Simulation summary

| Crystal | Space group | Case | Functional | Remark | Result | experiment |
|---|---|---|---|---|---|---|
| Ag$_2$InNi$_3$ | C2 | at 20 GPa | OFR2 | - | electronic density of states near the Fermi level (within about 0.2 eV) 0.687 states/eV per atom | - |
| Au$_2$Ca$_5$ | C2/c | -1.2% uniaxial strain along [010] | PET-OMAD-S (machine-learned potential) | - | V/N 30.3 Å^3/atom | unstrained Au2Ca5 (C2/c): volume = 31.50 Å³/atom (diffraction) |
| Sb2B2P3As | P3m1 | - | r²SCAN | - | enthalpy of formation 0.05 eV atom⁻¹ | - |
| AgCuInY | F-43m | - | vdW-DF3-opt1 | - | elastic stiffness coefficient c$_{44}$ 41.55 GPa; VRH Poisson's ratio 0.350; longitudinal sound velocity v$_l$ (polycrystalline) 4.054 km s⁻¹; polycrystalline shear wave velocity 1.945 km s⁻¹; θ$_D$ from the mean sound velocity 243.6 K | - |
| MoS$_2$Se$_2$Ta | - | isolated sheet, +4% uniaxial strain along a shortest lattice vector, other dimensions held | HSE | - | electronic density of states near the Fermi level (within about 0.2 eV) 0.225 states/eV per atom; E$_{strained}$ − E$_{unstrained}$ 19.34 meV/atom; uniaxial stress (tension positive) 4.553 N/m | - |
| Ga$_5$Ir$_2$ | C2/c | - | r²SCAN | - | electronic density of states near the Fermi level (within about 0.4 eV) 0.168 states/eV per atom; Voigt–Reuss–Hill shear modulus 69.88 GPa; Young's modulus (Voigt–Reuss–Hill average) 176.3 GPa; VRH Poisson's ratio 0.262; longitudinal sound velocity v$_l$ (polycrystalline) 4.490 km s⁻¹; polycrystalline shear wave velocity 2.551 km s⁻¹ | - |
| Ag$_2$AuCu$_4$In$_2$ | C2/m | - | r²SCAN | - | electronic density of states near the Fermi level (within about 0.2 eV) 0.261 states/eV per atom | - |
| Cu$_2$GeSe$_3$ (copper germanium selenide) | Cmc2$_1$ | - | BLYP+U | doubtful: the gap is so narrow that the bands may be inverted | average electron effective mass 0.05 mₑ | - |
| C$_6$H$_4$FNO | P2$_1$ | - | CAM-B3LYP | - | theoretical min. direct gap 5.584 eV | - |
| C4HN5 | P21/c | +1% uniaxial strain along [100] | r2SCAN+D3(BJ) | - | average electron effective mass 2.66 mₑ | - |
| Fe3Ni | P4/mmm | - | r²SCAN | - | longitudinal sound velocity v$_l$ (polycrystalline) 6.077 km s⁻¹; polycrystalline shear wave velocity 3.179 km s⁻¹; θ$_D$ from the mean sound velocity 468.4 K | - |
| BaK$_2$O$_4$Pt | I-4m2 | -1% biaxial strain in the (001) plane | r²SCAN | - | electronic density of states near the Fermi level (within about 0.2 eV) 1.360 states/eV per atom; E$_{strained}$ − E$_{unstrained}$ 2.106 meV/atom; direction-averaged in-plane stress σ$_{ip}$ (positive for tension) -2.007 GPa | - |
| C10H8Cl2CuI2N2 | P-1 | +1.5% uniaxial strain along [100] | r2SCAN+D3(BJ) | - | d$_{max}$ from C to its first coordination shell 1.388 angstrom; average Poisson strain -0.314 % | - |
| ClF$_5$Rb$_3$Rh | Cm | - | DFT-LDA | doubtful: it includes the strain energy of another functional's geometry | enthalpy of formation -2.31 eV atom⁻¹ | - |
| PuTl$_3$ | Pm-3m | +4.5% biaxial strain in the (111) plane | CHGNet 0.3.0 (machine-learned potential) | - | V/N 29.4 Å^3/atom | - |
| D022-Ni$_3$Ti | - | - | PBEsol+DMFT | - | largest persistent d-electron local moment in the paramagnet 0.090 Bohr magnetons; largest unscreened (instantaneous) d-shell local moment 1.615 Bohr magnetons; m*/m$_{band}$ 1.414 | - |